First-principles data

AlCu₂Ni in P2/m, #10, +3.6% biaxial strain in the (010) plane by DFT (PBEsol) => volume per atom 12 Å³ per atom
Ba2FeNbO6 in P4/mmm by DFT (PBEsol) => volume per atom 13 Å³ per atom
Ni₅Pt₂IrSi₈ in Pm, #6, +2.4% biaxial strain in the (001) plane by r²SCAN+rVV10 => volume per atom 13 Å³ per atom
ordered Zr₀.₅Ti₀.₅H₂ in C2/m, #12, -3% biaxial strain in the (001) plane by MACE-MPA-0 (machine-learned potential) => volume per atom 8 Å³ per atom
CeO in Fm3̄m, #225, -1.5% biaxial strain in the (111) plane by DFT (r2SCAN) => volume per atom 15 Å³ per atom
GaIn₂LuO₆ in R3, #146 by PET-MAD-S 1.6 (machine-learned potential) => volume per atom 12 Å³ per atom
AlGaS₃ in R3̄, #148 by MACE-MPA-0 (machine-learned potential) => volume per atom 18 Å³ per atom
TaTlO₃ in Pbcm, #57 by DFT (PBEsol) (remark: doubtful) => volume per atom 18 Å³ per atom
ordered W₀.₄Mo₀.₆ in C2/m, #12, +1.5% uniaxial strain along [100] by SevenNet-0 (machine-learned potential) => volume per atom 16 Å³ per atom
TiSeTe in P6̄m2, #187 by rev-vdW-DF2 => volume per atom 24 Å³ per atom
HfCo6Ge6 in P6/mmm by DFT (PBE) => volume per atom 13 Å³ per atom
delta′-NbN, +1% biaxial strain in the (0001) plane by DFT (PBE) => volume per atom 11 Å³ per atom [measured: unstrained NbN (P63/mmc): volume = 10.55 Å³/atom (diffraction)]
ordered CsCl₀.₂₅Br₀.₇₅ in Cmmm, #65 by DFT (PBE) => volume per atom 41 Å³ per atom
2H-SiC, -1% uniaxial strain along [0001] by MACE-MPA-0+D3(BJ) (machine-learned potential) => volume per atom 10 Å³ per atom [measured: unstrained SiC (P63mc): volume = 10.34 Å³/atom (diffraction)]
MoHfN₂ in P3̄m1, #164 by DFT (PBE) => volume per atom 11 Å³ per atom
SnTiBa₂O₆ in Pmm2, #25, -0.5% biaxial strain in the (010) plane by DFT (PBEsol) => volume per atom 13 Å³ per atom